## cubic perovskite CsYbCl3 (Pm-3m), +0.8% uniaxial strain along [110]
DFT (r2SCAN) results
remark: doubtful
mean electronic relative permittivity: 3.105
long-wavelength refractive index (mean over directions): 1.762

## K2InF5 (P4/mmm)
SG4 results
energy of formation: -2.58 eV/atom

## VPt3 (Pm-3m, #221), uniaxially strained by +2% along [111], zero transverse strain
DFT (r2SCAN) results
remark: doubtful
mean Fermi velocity: 2.913 10⁵ m/s

## ZnCdAl3GaO8 (P-1, #2)
r²SCAN+D3(BJ) results
remark: doubtful
hole mass (harmonic mean over directions): 1.353 m_e

## Sc3RuAg2 (P4/mmm, #123), uniaxially strained by +2% along [001], zero transverse strain
DFT (r2SCAN) results
mean distance to the nearest neighbour: 2.878 Å
shortest distance from Ag to its first shell of neighbours: 2.974 Å
longest distance from Ag to its first shell of neighbours: 3.713 Å

## Ca3WO6 (C2/m, #12), +3% uniaxial strain parallel to [100]
hybrid DFT (HSE06) results
theoretical smallest direct gap: 4.555 eV

## Bi2O2Se (I4/mmm), +1.2% shear strain between [100] and [001]
hybrid DFT (HSE06) results
theoretical smallest direct gap: 2.137 eV

## HfPtPd2 (P4/mmm, #123)
DFT (PBEsol) results
lowest optical phonon at the zone centre (negative if imaginary): 108.9 cm⁻¹

## ScZrRuCu (F-43m, #216)
DFT (PBEsol) results
volume: 16.6 Å³/atom

## CuNi4Zn5 (P4/mmm)
DFT (PBEsol) results
volume: 11.6 Å³/atom

## wurtzite ZnO (P6_3mc, #186)
DFT (r2SCAN) results
density: 5.721 g/cm³
mean distance to the nearest neighbour: 1.970 Å
lattice constant a: 3.235 Å
lattice constant c: 5.212 Å
mean distance from the Zn site to its 4 nearest neighbours: 1.972 Å
observed: density = 5.6 g/cm³ (pigment), a = 3.25, c = 5.213 Å (wurtzite, 298 K)

## Ga3AlN2P2 (R3m, #160)
PET-OMat-S (machine-learned potential) results
lowest optical phonon at the zone centre (negative if imaginary): 69.97 cm⁻¹

## Li3Zr3PdPt2Ga3 (Imm2, #44)
BLYP results
theoretical band gap: 0.97 eV

## MgAg4Zn2Ga (P4/mmm, #123)
DFT (PBEsol) results
lowest optical phonon at the zone centre (negative if imaginary): 58.95 cm⁻¹

## AgNCO (R-3), at 4 GPa
PET-MAD-S 1.6 (machine-learned potential) results
volume: 14.8 Å³/atom
observed: AgNCO (R-3) at ambient pressure: volume = 16.27 Å³/atom (diffraction)

## WRh4Al3 (P4/mmm, #123)
DFT (r2SCAN) results
density: 10.38 g/cm³
mean distance to the nearest neighbour: 2.579 Å
lattice constant a: 2.893 Å
lattice constant c: 12.93 Å
mean distance from the Rh site to its 12 nearest neighbours: 2.704 Å

## BaAgI5Br (P1, #1)
DFT (PBEsol) results
shear modulus (Hill average): 4.31 GPa
Young's modulus (Hill average): 11.13 GPa
Poisson's ratio (Hill average): 0.290
longitudinal speed of sound in a polycrystal: 1.775 km/s
transverse speed of sound in a polycrystal: 0.966 km/s
elastic Debye temperature: 91.49 K

## ScZrTaO6 (P4_2nm, #102), (001) in-plane biaxial strain of -2.4%
DFT (r2SCAN) results
remark: without LO-TO splitting
top optical phonon: 869 cm-1

## Rh2FeAl (P4/mmm, #123)
DFT (r2SCAN) results
volume: 13.3 Å³/atom

## TiCoGe (P-6m2, #187)
PET-OMat-S (machine-learned potential) results
highest zone-centre vibration of the computed cell: 299.8 cm⁻¹

## Fe4Al3Si (P4/mmm, #123)
HISS results
elastic constant C44: 148.1 GPa
largest spin moment on one atom: 1.157 μB

## MgZn4SeTe4 (Imm2, #44)
TPSS results
theoretical smallest direct gap: 1.483 eV

## Mg3ZnIn2 (P4/mmm)
DFT (PBEsol) results
resistivity times mean free path, ρλ (in the basal plane): 7.646 10⁻¹⁶ Ω m²
resistivity times mean free path, ρλ (along c): 8.057 10⁻¹⁶ Ω m²
Poisson's ratio (Hill average): 0.327
longitudinal speed of sound in a polycrystal: 3.851 km/s
transverse speed of sound in a polycrystal: 1.954 km/s
elastic Debye temperature: 237.1 K

## Ba2Mg2As2O (I4/mmm)
MACE-MPA-0 (machine-learned potential) results
elastic constant C44: 20.30 GPa
Poisson's ratio (Hill average): 0.199
longitudinal speed of sound in a polycrystal: 3.767 km/s
transverse speed of sound in a polycrystal: 2.308 km/s
elastic Debye temperature: 263.4 K